r2SCAN gives V4BiLiO12 in P-1 (at p = 2.5 GPa) an average volume per atom of 12 Å³ per atom.
PBE gives B6AlSb7 in Cm (ε_[100] = -2.4%, uniaxial) an average volume per atom of 20 Å³ per atom.
PET-MAD-S 1.6 (machine-learned potential) predicts that ordered Ge0.5Si0.5O2 in P-421m (ε_[001] = +0.5%, uniaxial) has an average volume per atom of 9 Å³ per atom.
MACE-MPA-0+D3(BJ) (machine-learned potential) predicts that ordered W0.75Mo0.25Se2 in Imm2 ((010) in-plane biaxial strain of -0.8%) has an average volume per atom of 20 Å³ per atom.
SevenNet-0 (machine-learned potential) predicts that GeHfO4 in P63mc (P3m1 order with 100% unlike pairs) has an average volume per atom of 26 Å³ per atom. Experimentally, GeHfO4 (I41/a) has a volume of 10.34 Å³/atom (diffraction).
PBE predicts that Sn3PO4F3 in R3 has an average volume per atom of 19 Å³ per atom. Experiment gives it a volume of 17.34 Å³/atom (diffraction).
SevenNet-0 (machine-learned potential) gives WCdSr2O6 in Imm2 an average volume per atom of 15 Å³ per atom.
PBEsol gives beta-germanium nitride in P63/m (starting from the P63 structure) an average volume per atom of 12 Å³ per atom.
PET-OMat-S+D3(BJ) (machine-learned potential) predicts that ScSbSe3 in Cm (at p = 1 GPa) has an average volume per atom of 23 Å³ per atom.
PBEsol predicts that rock-salt yttrium nitride has an average volume per atom of 14 Å³ per atom. As measured, it has a volume of 14.65 Å³/atom (diffraction).
MACE-MPA-0 (machine-learned potential) predicts that NiCoIr2Si4 in Pm has an average volume per atom of 13 Å³ per atom.
PBEsol gives Ga3NSb2 in I-4m2 an average volume per atom of 22 Å³ per atom.
r2SCAN predicts that VTaO5 in P2/m (at p = 5 GPa) has an average volume per atom of 12 Å³ per atom. In experiments on VTaO5 (Pnma) at ambient pressure, the volume is 16.19 Å³/atom (diffraction).
PBE gives La in Im-3m an average volume per atom of 38 Å³ per atom. When La (Fm-3m) is measured, the volume is 37.30 Å³/atom (diffraction).
PBE gives NiPdSi2 in Pmm2 (ε_[001] = -2.25%, uniaxial) an average volume per atom of 13 Å³ per atom.
r2SCAN predicts that CsCl-type BePd has an average volume per atom of 11 Å³ per atom. Measurements on it find a volume of 11.13 Å³/atom (diffraction).
PBEsol predicts that CaZrAl8 in C2/m has an average volume per atom of 19 Å³ per atom.
r2SCAN predicts that Na4LiH5 in I4/mmm has an average volume per atom of 13 Å³ per atom.
PBE predicts that Pb3Ba3P4S16 in C2/m has an average volume per atom of 26 Å³ per atom.
MACE-MPA-0 (machine-learned potential) predicts that NiSi2 (nickel disilicide) in Fm-3m ((001) in-plane biaxial strain of +1.5%) has an average volume per atom of 14 Å³ per atom. Experimentally, unstrained NiSi2 (Fm-3m) has a volume of 13.17 Å³/atom (diffraction).
PET-MAD-S 1.6+D3(BJ) (machine-learned potential) gives HgSO4 (mercuric sulfate) in F-43m an average volume per atom of 25 Å³ per atom. As measured, HgSO4 (Pmn21) has a volume of 12.65 Å³/atom (diffraction).
PBE+D3(BJ) gives PtS2 (platinum disulfide) in P-3m1 an average volume per atom of 17 Å³ per atom. When it is measured, the volume is 18.26 Å³/atom (diffraction).
MACE-MPA-0+D3(BJ) (machine-learned potential) predicts that PbGe2SiO8 in P3m1 has an average volume per atom of 23 Å³ per atom.
PBEsol predicts that ordered Zr0.2Ti0.8N in I4/m has an average volume per atom of 10 Å³ per atom.